DFT results

| crystal | symmetry | system | method | remark | result | experiment |
|---|---|---|---|---|---|---|
| orthorhombic CsBaCrO3 | Cmce | - | PBE+U | - | lattice constant a 6.047 Å; lattice constant b 12.02 Å; lattice constant c 13.30 Å | - |
| vacancy-ordered double perovskite Cs2TeCl6 | Fm-3m | +2% biaxial strain in the (001) plane, other dimensions held | DFT (PBEsol) | doubtful | hole mass (harmonic mean over directions) 2.606 m_e | - |
| trigonal ordered Cd0.5Hg0.5S | P3m1 | - | B3PW91 | - | calculated band gap 1.37 eV | - |
| monoclinic Ge5HfN8 | Pm | - | vdW-DF-C09 | doubtful | hole mass (harmonic mean over directions) 1.414 m_e | - |
| SiO2 | I-4m2 | -1.5% biaxial strain in the (100) plane | Vashishta (force field) | - | energy relative to the unstrained cell 1.488 meV/atom; mean in-plane stress, positive in tension -0.786 GPa | - |
| cubic ZrH2 | - | - | rSCAN | - | density of states within about 0.2 eV of the Fermi level 0.444 states/eV per atom; mean Fermi velocity 2.672 10⁵ m/s | - |
| hexagonal HfSi2C3 | P63mc | on the lattice of TiSi2C3 | DFT (PBE) | - | mean distance to the nearest neighbour 1.893 Å; mean distance from the Hf site to its 4 nearest neighbours 2.076 Å | - |
| Pt2Mo-type VNi2 | Immm | +2% uniaxial strain along [100] | PET-OMAD-S (machine-learned potential) | - | volume 11.1 Å³/atom | unstrained VNi2 (Immm): volume 11.57 Å³/atom (diffraction) |